DFT results

Q: What does PBEsol give for a (001)-oriented IIn surface (Cmcm) (11.7 Å film)?
A: The calculated E_g is 1.4 eV.

Q: What does PBE give for ZnO (F-43m)?
A: The calculated E_g is 0.8 eV.
Measurements on it find a band gap of 3.27 eV (zinc blende).

Q: What does HSE06 give for Ag2CaNI (P4/mmm) (remark: doubtful: the step to a band edge, which was taken from another method's bands, may not hold here)?
A: The calculated E_g is 1.1 eV.

Task: estimate the LDA result for a (010)-oriented Ag3O4 surface (P21/c) (9.2 Å film).
Answer: calculated E_g 0.0 eV

Task: estimate the HSE03 result for CdO (F-43m).
Answer: calculated E_g 0.8 eV
In experiments on CdO (Fm-3m), the optical gap is 2.5 eV (direct).

Q: What does HSEsol give for a (010)-oriented ordered Sc0.75Al0.25N surface (C2/m) (6.2 Å film)?
A: The calculated E_g is 2.2 eV.

Task: estimate the HSE06 result for ordered Ge0.25Si0.75 (P3m1).
Answer: calculated E_g 1.0 eV

Q: What does AM05 give for a (10-10)-oriented wurtzite Si0.5Ge0.5 surface (P63mc) (10.1 Å film, hydrogen-capped)?
A: The calculated E_g is 0.9 eV.
Experiment gives Si0.5Ge0.5 (alloy, amorphous) an optical gap of 1.43 eV (film, hydrogenated a-Si,Ge:H, about 50 at.% Ge, magnetron sputtered, Tauc plot).

Task: estimate the PBEsol+D3 result for C2Ge4PbSn5 (C2).
Answer: calculated E_g 0.0 eV

Q: What does HSE06@PBE give for the (0001) surface of β-Ge3N4 (P63/m) (7.7 Å film)?
A: The calculated E_g is 2.1 eV.

Q: What does rev-vdW-DF2 give for a freestanding sheet of Se4SnTi (C2/m) (3 layers)?
A: The calculated E_g is 0.0 eV.

Q: What does PBEsol give for a (11-20)-oriented NiAs-type CrSb surface (P63/mmc) (7.9 Å film)?
A: The calculated E_g is 0.0 eV.
Experiment gives bulk CrSb (P63/mmc) a band gap of 0 eV (a metal, no gap).